{"compound": "SnSc2BaO6", "space_group": "#155", "method": "SevenNet-l3i5 (machine-learned potential)", "cell volume per atom [Å³ per atom]": 14.0}
{"compound": "Ta2SbVO10", "space_group": "Pm", "method": "MACE-MPA-0 (machine-learned potential)", "cell volume per atom [Å³ per atom]": 12.3}
{"compound": "hcp rhodium", "lab value": "Rh (Fm-3m): volume = 13.75 Å³/atom (diffraction)", "method": "GFN1-xTB (tight binding)", "cell volume per atom [Å³ per atom]": 14.4}
{"compound": "AlGaO3", "space_group": "#8", "method": "PET-OMat-S (machine-learned potential)", "cell volume per atom [Å³ per atom]": 10.3}